DFT results

## Ge3Sn (P3m1)
DFT-PBEsol results
density of states within about 0.2 eV of the Fermi level: 0.203 states/eV per atom

## Rb₂VBr₄I₂ (C2/m)
DFT-HSE06 results
remark: doubtful: the cell isn't fully relaxed
net magnetic moment: 0.11 μB/atom

## ordered BaGa₀.₅Al₃.₅ (P-4m2)
DFT-HSE06 results
volume: 23.3 Å³/atom

## Hf2PdSb3 (P-4m2)
r2SCAN+SOC results
formation energy: -0.54 eV/atom

## manganese distannide (MnSn₂) (Pnnm)
optB86b-vdW results
remark: not the ground state
density of states within about 0.2 eV of the Fermi level: 0.676 states/eV per atom
spin polarisation near the Fermi level: -30.61 %
largest spin moment on one atom: 2.799 μB
expt.: MnSn2 (I4/mcm): ordered moment = 2.33 μB (for Mn, neutron diffraction)

## NbAg₃Au (Cm)
vdW-DF2 results
formation energy: 0.21 eV/atom

## Pb₅ZnSe₆ (C2/m)
PET-MAD-S 1.6 (machine-learned potential) results
formation energy: -0.63 eV/atom

## Nb₂MoRu₄Ag (P4/mmm)
MACE-MPA-0 (machine-learned potential) results
volume: 15.6 Å³/atom

## Rb₂CdZnBi₂ (P-6m2)
BEEF-vdW results
formation energy: -0.32 eV/atom

## Nb4Se3S5 (Cm)
r2SCAN+D3(BJ) results
volume: 20.4 Å³/atom

## ordered Ge₀.₄Sn₀.₆ (R3m), (0001) in-plane biaxial strain of +3%
DFT-PBEsol results
volume: 31.2 Å³/atom

## BaLaH₅ (C2/c)
DFT-HSE06 results
lowest optical phonon at the zone centre (negative if imaginary): -210.5 cm⁻¹